First-principles data

| compound | space group | system | theory | remark | result | measured |
|---|---|---|---|---|---|---|
| SiGe | P63/mmc | - | PET-OMat-S (machine-learned potential) | doubtful: it relaxed to a cell whose proportions differ from the given one's by over 8% | shear modulus (Hill average) 14.36 GPa; Young's modulus (Hill average) 39.84 GPa; energy relative to the Cm structure 372.0 meV/atom | - |
| ordered VSn<sub>0.5</sub>Ge<sub>0.5</sub> | Pmmm | at 12 GPa | PBEsol | - | lattice constant a 3.378 Å; lattice constant b 3.900 Å; lattice constant c 4.436 Å; density 8.331 g/cm³; mean distance to the nearest neighbour 2.580 Å; shortest distance from V to its first shell of neighbours 2.580 Å | - |
| rutile-type cobalt difluoride | - | - | PBE+U | - | largest spin moment on one atom 2.750 μB | ordered moment 2.57 μB (rutile, powder, for Co, neutron diffraction) |
| Mo<sub>5</sub>Ge<sub>3</sub> | I4/mcm | +1.6% biaxial strain in the (001) plane | revPBE | - | density of states within about 0.4 eV of the Fermi level 0.685 states/eV per atom | - |
| C11b tungsten silicide | - | -1.2% biaxial strain in the (001) plane | LDA | - | density of states within about 0.2 eV of the Fermi level 0.085 states/eV per atom; energy relative to the unstrained cell 7.105 meV/atom; mean in-plane stress, positive in tension -6.902 GPa | - |
| In<sub>2</sub>Zn<sub>2</sub>O<sub>5</sub> | - | isolated sheet | PBEsol | - | electron affinity 6.6 eV | - |
| MgCdSSe | P3m1 | - | PBEsol | - | static dielectric constant 8 | - |
| ReMoV<sub>2</sub>S<sub>8</sub> | - | isolated sheet, +4.5% uniaxial strain in its plane, at right angles to a shortest lattice vector, other dimensions held | PBE | - | density of states within about 0.2 eV of the Fermi level 0.313 states/eV per atom; energy relative to the unstrained cell 18.72 meV/atom; uniaxial stress, positive in tension 4.688 N/m | - |
| Pb4Sb2S5Te2 | R-3m | - | r2SCAN+rVV10 | - | lattice constant a 4.186 Å; lattice constant c 71.25 Å; density 6.856 g/cm³; mean distance to the nearest neighbour 2.958 Å | - |
| Sn<sub>2</sub>ZrHfS<sub>8</sub> | C2/m | - | PBEsol | doubtful: the gap is so narrow that the bands may be inverted | hole mass (harmonic mean over directions) 0.639 m_e | - |
| Li<sub>5</sub>SbO | F-43m | on the lattice of Li5BiO | r²SCAN | - | electron effective mass 0.17 electron masses | - |
| zinc tungsten oxide | P2/c | - | PBE | - | calculated band gap 2.9 eV | - |